Simulation summary

We ran PBE+D3(BJ) on VWS2Se2 [P-6m2, No. 187] and found that its ρ_calc is 6.921 g/cm^3, its mean nearest-neighbor separation is 2.440 Å, its unit-cell parameter a is 3.207 Å, its c lattice constant is 12.30 Å and its average of the 6 shortest interatomic distances from the V site is 2.461 Å. When ReW2O9 [Cmmm, No. 65] is calculated with PBEsol, the ρ_calc is 6.460 g/cm^3, the mean nearest-neighbor separation is 1.892 Å, the unit-cell parameter a is 7.412 Å, the b is 12.76 Å, the c lattice constant is 3.794 Å and the average of the 6 shortest interatomic distances from the Re site is 1.886 Å. When AlGaO3 [R3, No. 146] is calculated with PBEsol, the ρ_calc is 5.258 g/cm^3, the mean nearest-neighbor separation is 1.887 Å, the unit-cell parameter a is 4.890 Å and the c lattice constant is 26.48 Å. We ran PBE on B1 lead(II) telluride and found that its ρ_calc is 7.843 g/cm^3, its mean nearest-neighbor separation is 3.285 Å, its unit-cell parameter a is 6.569 Å and its average of the 6 shortest interatomic distances from the Pb site is 3.285 Å. Experimentally, it has a density of 8.16 g/cm³ (300 K) and a = 6.46 Å (single crystal, 300 K). When Hf2NO [R-3m, No. 166] is calculated with PBEsol, the ρ_calc is 14.13 g/cm^3, the mean nearest-neighbor separation is 2.224 Å, the unit-cell parameter a is 3.194 Å, the c lattice constant is 15.44 Å and the average of the 6 shortest interatomic distances from the Hf site is 2.250 Å. We ran PBEsol on NiLa2Si3 [P-6m2, No. 187] and found that its ρ_calc is 5.738 g/cm^3, its mean nearest-neighbor separation is 2.603 Å, its unit-cell parameter a is 4.053 Å, its c lattice constant is 8.557 Å and its average of the 12 shortest interatomic distances from the La site is 3.171 Å. When rock-salt cadmium(II) sulfide [Fm-3m, No. 225] is calculated with PBEsol, the ρ_calc is 6.076 g/cm^3, the mean nearest-neighbor separation is 2.703 Å, the unit-cell parameter a is 5.405 Å and the average of the 6 shortest interatomic distances from the S site is 2.703 Å. Experimentally, it has a = 5.464 Å (powder). Experimentally, CdS (P63mc) has a density of 4.82 g/cm³ (300 K). We ran PBE+D3(BJ) on PtMoSe2Te2 [P3m1] and found that its ρ_calc is 8.810 g/cm^3, its mean nearest-neighbor separation is 2.604 Å, its unit-cell parameter a is 3.464 Å, its c lattice constant is 12.77 Å and its average of the 6 shortest interatomic distances from the Pt site is 2.628 Å. We ran PBEsol on ytterbium dititanate [Fd-3m, No. 227] and found that its ρ_calc is 7.481 g/cm^3 and its mean nearest-neighbor separation is 2.002 Å. Experimentally, it has a density of 7310 kg/m³. When In2Sb2AlP5 [Cm] is calculated with PBEsol, the ρ_calc is 4.426 g/cm^3, the mean nearest-neighbor separation is 2.496 Å, the unit-cell parameter a is 12.15 Å, the b is 4.131 Å, the c lattice constant is 10.92 Å and the conventional unit-cell parameter β is 116.4 °. We ran PBEsol on BeTe [F-43m] and found that its ρ_calc is 5.133 g/cm^3, its mean nearest-neighbor separation is 2.430 Å, its unit-cell parameter a is 5.612 Å and its average of the 4 shortest interatomic distances from the Te site is 2.430 Å. In experiments on it, the density is 5.09 g/cm³ (zincblende, calculated density) and a = 5.59 Å (zincblende). We ran PBE on Ba2SbTaO6 [P4/mmm, No. 123] and found that its ρ_calc is 7.189 g/cm^3, its mean nearest-neighbor separation is 2.248 Å, its unit-cell parameter a is 4.241 Å, its c lattice constant is 8.648 Å and its average of the 6 shortest interatomic distances from the Sb site is 2.204 Å. We ran PBEsol on Cd2SSe [P4/mmm, No. 123] and found that its ρ_calc is 6.612 g/cm^3, its mean nearest-neighbor separation is 2.763 Å, its unit-cell parameter a is 3.907 Å, its c lattice constant is 5.525 Å and its average of the 6 shortest interatomic distances from the Cd site is 2.763 Å. When CdBa [Pm-3m, No. 221] is calculated with PBE, the ρ_calc is 5.340 g/cm^3, the mean nearest-neighbor separation is 3.695 Å, the unit-cell parameter a is 4.267 Å and the average of the 8 shortest interatomic distances from the Ba site is 3.695 Å. Experimentally, it has a = 4.207 Å (CsCl type). We ran PBE on AlNiCo [P3m1, No. 156] and found that its ρ_calc is 6.728 g/cm^3, its mean nearest-neighbor separation is 2.491 Å, its unit-cell parameter a is 2.634 Å, its c lattice constant is 5.941 Å and its average of the 12 shortest interatomic distances from the Ni site is 2.563 Å. When InNdCa2 [Fm-3m, No. 225] is calculated with PBE, the ρ_calc is 4.316 g/cm^3, the mean nearest-neighbor separation is 3.487 Å, the unit-cell parameter a is 8.052 Å and the average of the 8 shortest interatomic distances from the Ca site is 3.487 Å. When MgNb3 [Fm-3m] is calculated with PBEsol, the ρ_calc is 7.042 g/cm^3, the mean nearest-neighbor separation is 2.852 Å, the unit-cell parameter a is 6.587 Å and the shortest Nb–X distance (X any atom) is 2.852 Å. When wurtzite BP [P63mc] is calculated with r2SCAN, the ρ_calc is 2.981 g/cm^3, the mean nearest-neighbor separation is 1.957 Å, the unit-cell parameter a is 3.188 Å, the c lattice constant is 5.290 Å and the average of the 4 shortest interatomic distances from the P site is 1.963 Å. Experimentally, BP (sphalerite, F-43m) has a density of 2.97 g/cm³ (theoretical (X-ray) density). We ran PBEsol on Ta2LiKO6 [R32, No. 155] and found that its ρ_calc is 6.973 g/cm^3, its mean nearest-neighbor separation is 2.074 Å, its unit-cell parameter a is 5.497 Å and its average of the 6 shortest interatomic distances from the Ta site is 1.987 Å. When TiW3Si5 [Cm, No. 8] is calculated with r2SCAN, the ρ_calc is 9.602 g/cm^3, the mean nearest-neighbor separation is 2.540 Å, the unit-cell parameter a is 8.769 Å, the b is 3.280 Å, the c lattice constant is 9.269 Å and the conventional unit-cell parameter β is 106.3 °. We ran PBE on Al2Ga2Sb3As [Cm, No. 8] and found that its ρ_calc is 4.635 g/cm^3, its mean nearest-neighbor separation is 2.593 Å, its unit-cell parameter a is 16.01 Å, its b is 4.302 Å, its c lattice constant is 7.446 Å and its conventional unit-cell parameter β is 117.7 °. We ran r2SCAN on indium(II) sulfide [Pm-3m, No. 221] and found that its ρ_calc is 5.932 g/cm^3, its mean nearest-neighbor separation is 2.989 Å, its unit-cell parameter a is 3.451 Å and its shortest In–X distance (X any atom) is 2.989 Å. Experimentally, InS (Pnnm) has a density of 5.18 g/cm³. When Sn2GaLiO6 [R3, No. 146] is calculated with PBE, the ρ_calc is 5.970 g/cm^3, the mean nearest-neighbor separation is 2.029 Å, the unit-cell parameter a is 5.306 Å, the c lattice constant is 14.03 Å and the average of the 3 shortest interatomic distances from the Li site is 2.060 Å. When NbMoHfN3 [Imm2, No. 44] is calculated with PBEsol, the ρ_calc is 10.58 g/cm^3, the mean nearest-neighbor separation is 2.146 Å, the unit-cell parameter a is 3.082 Å, the b is 4.348 Å, the c lattice constant is 9.587 Å and the average of the 6 shortest interatomic distances from the Mo site is 2.247 Å.